First-principles data

r2SCAN+SOC gives H4SrTi (R-3m, rhombohedral) a volume of 10.7 Å3/atom. PET-OMat-S (machine-learned potential) gives W2Mo2CrC5 (Cm) a volume of 10.1 Å3/atom. SevenNet-0 (machine-learned potential) gives Ni4Pd5 (Immm, orthorhombic) (-2% uniaxial strain along [100]) a volume of 13.4 Å3/atom. PBEsol gives CdSnTe4Zn2 (Ama2, orthorhombic) a volume of 32.8 Å3/atom. r2SCAN+D3(BJ) gives CH4N2Se (P-421m, tetragonal) (+3% biaxial strain in the (001) plane) a volume of 14.5 Å3/atom. SevenNet-0 (machine-learned potential) gives Ba2InP2 (Cmc21, orthorhombic) (+1.5% biaxial strain in the (001) plane) (remark: doubtful: it relaxed to a cell whose proportions differ from the given one's by over 8%) a volume of 32.7 Å3/atom. PBEsol predicts that Au3TaSe4 (Imm2) has a volume of 25.4 Å3/atom. SOGGA11 gives FeAlSn (I4mm) a volume of 16.5 Å3/atom. r²SCAN predicts that Cs2InF5 (P4/mmm) (-0.75% biaxial strain in the (001) plane) has a volume of 23.2 Å3/atom. SevenNet-l3i5 (machine-learned potential) gives KCoF3 (P4/mmm) (-0.75% uniaxial strain along [001]) a volume of 13.7 Å3/atom. As measured, unstrained KCoF3 (Pm-3m) has a volume of 13.49 Å³/atom (diffraction). GFN1-xTB (tight binding) predicts that CGe3Si2 (P3m1, trigonal) (-1.5% uniaxial strain along [0001]) has a volume of 19.6 Å3/atom. LDA predicts that AlSc6Zn5 (Cmmm, orthorhombic) has a volume of 17.4 Å3/atom. PET-OMat-S+D3(BJ) (machine-learned potential) predicts that BeCuGaSe3 (Cc) has a volume of 19.9 Å3/atom. HISS gives Al3Pt2U (P6/mmm, hexagonal) (remark: not the ground state; doubtful) a volume of 17.7 Å3/atom. r2SCAN+rVV10 predicts that Co3InSn2 (P4mm, tetragonal) has a volume of 16.9 Å3/atom. PET-MAD-S 1.6 (machine-learned potential) predicts that V3NbAl2N2 (P3m1) has a volume of 12.2 Å3/atom. MACE-MPA-0 (machine-learned potential) gives Hg5LaSr4 (P4/mmm, tetragonal) a volume of 32.2 Å3/atom. PBEsol gives As3Ga7NP3 (R3m, rhombohedral) a volume of 19.9 Å3/atom. MACE-MPA-0 (machine-learned potential) predicts that CrHf2Mn (Fm-3m, cubic) has a volume of 16.3 Å3/atom. CHGNet 0.3.0 (machine-learned potential) predicts that rhombohedral BaBiO3 (R-3, rhombohedral) (-1% uniaxial strain along [0001]) has a volume of 17.1 Å3/atom. Experiment gives unstrained BaBiO3 (R-3) a volume of 16.52 Å³/atom (diffraction). HSE06+D3 predicts that CO2 (P42/mnm, tetragonal) (at 1 GPa) has a volume of 13.7 Å3/atom. Experiment gives CO2 (Pa-3) at ambient pressure a volume of 14.82 Å³/atom (150 K, diffraction). revTPSS gives AgSn (P4mm) a volume of 21.1 Å3/atom. PBEsol gives Sr3MoO6 (C2/m) (-0.75% uniaxial strain along [010]) a volume of 14.6 Å3/atom. SCAN+rVV10 predicts that AgAlU (P63/mmc, hexagonal) has a volume of 19.0 Å3/atom. PET-OMat-S (machine-learned potential) predicts that CuIrMoW (Pmm2, orthorhombic) (at 20 GPa) has a volume of 13.6 Å3/atom. PBEsol gives Fe5Ga2Si (I4/mmm, tetragonal) (-0.75% biaxial strain in the (001) plane) a volume of 10.8 Å3/atom. PBEsol predicts that BaLuO8P2 (P-3m1, trigonal) (+2% biaxial strain in the (0001) plane) has a volume of 15.9 Å3/atom. PBEsol predicts that FH5Rb2Sn (I4mm, tetragonal) (+1.5% uniaxial strain along [100]) has a volume of 17.0 Å3/atom. PBEsol gives AgBa4O8Zr (Cmmm, orthorhombic) a volume of 16.1 Å3/atom. r²SCAN gives CuGa2InLa (Imm2, orthorhombic) a volume of 20.7 Å3/atom. r²SCAN gives CdI3Na (R-3, rhombohedral) (+2% biaxial strain in the (0001) plane) a volume of 37.4 Å3/atom. PBEsol predicts that BrH3Yb2 (P-3m1, trigonal) has a volume of 13.4 Å3/atom.